{"compound": "Lu2Si2O7", "space_group": "P21/m", "experimental value": "Lu2Si2O7 (C2/m): volume 12.51 Å³/atom (293 K, diffraction)", "method": "r2SCAN", "average volume per atom [A^3/atom]": 12.3}
{"compound": "tetragonal Cr1 O6 Pb2 Ti1", "space_group": "No. 123", "method": "PET-OMat-S (machine-learned potential)", "average volume per atom [A^3/atom]": 12.2}
{"compound": "LaScO3", "space_group": "P3m1", "experimental value": "LaScO3 (Pnma): volume 13.31 Å³/atom (diffraction)", "method": "PBEsol", "average volume per atom [A^3/atom]": 13.6}
{"compound": "orthorhombic Ge1 Se8 Si1 Sn2", "space_group": "No. 35", "method": "PBEsol", "average volume per atom [A^3/atom]": 24.7}
{"compound": "trigonal B1 P2 Sc1", "space_group": "No. 164", "method": "r2SCAN", "average volume per atom [A^3/atom]": 15.1}
{"compound": "shandite Ni₃Pb₂S₂", "system": "+1% isotropic strain within the (0001) plane", "experimental value": "unstrained Ni3Pb2S2 (R-3m): volume 17.51 Å³/atom (diffraction)", "method": "AM05+U", "average volume per atom [A^3/atom]": 16.4}
{"compound": "S", "space_group": "P3221", "experimental value": "S (Fddd): volume 25.78 Å³/atom (diffraction)", "method": "r2SCAN+rVV10", "average volume per atom [A^3/atom]": 24.7}
{"compound": "rhombohedral Al3 Lu1 O6", "space_group": "No. 146", "method": "PBE", "average volume per atom [A^3/atom]": 9.9}
{"compound": "trigonal Ga4 S1 Se3", "space_group": "No. 156", "method": "PET-OMat-S+D3(BJ) (machine-learned potential)", "average volume per atom [A^3/atom]": 23.7}
{"compound": "tetragonal Al1 Ni2 Ti1 V1", "space_group": "No. 136", "method": "PBE", "average volume per atom [A^3/atom]": 13.4}
{"compound": "NbSn3S8", "space_group": "Cmmm", "system": "at 1.5 GPa", "method": "PBEsol", "average volume per atom [A^3/atom]": 21.1}
{"compound": "tetragonal Si11 Sn1", "space_group": "No. 115", "system": "+1% isotropic strain within the (001) plane", "method": "PET-OMat-S (machine-learned potential)", "average volume per atom [A^3/atom]": 21.8}
{"compound": "orthorhombic Mn1 O4 Se1", "space_group": "No. 63", "experimental value": "Mn1 O4 Se1 (Pnma): volume 13.39 Å³/atom (diffraction)", "method": "rev-vdW-DF2", "average volume per atom [A^3/atom]": 13.1}
{"compound": "ZrO2", "space_group": "Pca21", "system": "-1.2% uniaxial strain along [001]", "experimental value": "unstrained ZrO2 (Pca21): volume 11.28 Å³/atom (diffraction)", "method": "PET-OMAD-S (machine-learned potential)", "average volume per atom [A^3/atom]": 11.1}
{"compound": "monoclinic Ni3 Pd3 Rb4 S8", "space_group": "No. 5", "system": "+1% isotropic strain within the (001) plane", "method": "PBE", "average volume per atom [A^3/atom]": 25.1}
{"compound": "trigonal Al5 In1 N6", "space_group": "No. 156", "method": "PBE", "average volume per atom [A^3/atom]": 11.5}